First-principles data

1. Sc3SbO7 [R-3]: r²SCAN mass per unit volume 4.89 g/cm³, E_coh 6.20 eV/atom
2. La₂C₃ [No. 12]: r2SCAN+rVV10 mass per unit volume 6.24 g/cm³, decomposition energy (negative if stable) 25 meV atom⁻¹, E_coh 6.62 eV/atom, DOS(E_F) 0.33 per eV per atom; vs lab value: La2C3 (I-43d): density 6.08 g/cm³
3. P2O5 [Fdd2]: r²SCAN high-frequency dielectric constant ε_∞ 2.43, frequency of the lowest Γ-point optical mode 85 cm-1, frequency of the highest optical mode at the Γ point (LO–TO splitting included) 1410 cm-1, average frequency ω_avg of the polar lattice vibrations 445 cm-1
4. NaCaLaH₆ [No. 174]: r2SCAN+rVV10 calculated minimum direct band gap 3.82 eV
5. SnNb₅Se₈ [No. 12]: r²SCAN atomic volume 21.0 Å^3/atom
6. Ba₇PbCl₁₆ [No. 47]: r2SCAN+rVV10 maximum zone-center phonon frequency without the nonanalytic correction 208 cm-1, Raman shift of the strongest line from 120 to 400 cm⁻¹ 173 cm-1, Raman efficiency of the most intense line between 120 and 400 cm⁻¹ 66.6 10⁻⁹ per cm and steradian, Raman efficiency summed over all non-longitudinal modes between 120 and 400 cm⁻¹ 207.4 10⁻⁹ per cm and steradian, integrated intensity of the strongest Raman peak between 120 and 400 cm⁻¹ relative to the whole spectrum 30 %
7. BeB₂Te₄ [No. 82]: r2SCAN+rVV10 magnetization M 0.00 Bohr magnetons per atom
8. BaI₂ [No. 31]: r2SCAN+rVV10 ΔE_f -2.04 eV/atom; vs lab value: BaI2 (Pnma): formation enthalpy -602 kJ/mol (298 K)
9. CdI₂ [No. 62]: r2SCAN+rVV10 calculated E_gap 2.44 eV; vs lab value: CdI2 (P63mc): band gap 3.2 eV (an indirect gap, at an unstated temperature, by optical absorption, on a single crystal)
10. Na₂HgSnS₄ [No. 82]: r2SCAN+rVV10 largest Brillouin scattering figure of merit n⁷p²/ρv 310.6 10⁻⁹ m² s/kg, pressure coefficient of the mean refractive index 31.43 10⁻³ per GPa, maximum acousto-optic figure of merit M_2 for longitudinal waves 23.4 10⁻¹⁵ s³/kg
11. La₂Be₂O₅ [No. 15]: r²SCAN mass per unit volume 6.07 g/cm³, decomposition energy (negative if stable) 10 meV atom⁻¹, E_coh 6.66 eV/atom; vs lab value: density 6.061 g/cm³ (monoclinic, single crystal)
12. Ba₄PtGa₂ [No. 164]: r²SCAN mass per unit volume 4.96 g/cm³, decomposition energy (negative if stable) 7 meV atom⁻¹, E_coh 3.37 eV/atom, DOS(E_F) 0.35 per eV per atom
13. NaPdTl₂ [No. 123]: r²SCAN atomic volume 23.0 Å^3/atom
14. CuAlSn₂P₄ [No. 121]: the Wannier-Mott model (on r2SCAN's masses and permittivity) Wannier-Mott exciton radius 79.4 Å, excitonic binding energy E_B from the Mott–Wannier model 0.008 eV
15. CuS [No. 38]: r²SCAN ΔE_f -0.28 eV/atom; vs lab value: CuS (hexagonal, P63/mmc): formation enthalpy -52.3 kJ/mol (298 K)
16. senarmontite (Sb₂O₃): r2SCAN+rVV10 frequency of the lowest Γ-point optical mode 64 cm-1, frequency of the highest optical mode at the Γ point (LO–TO splitting included) 789 cm-1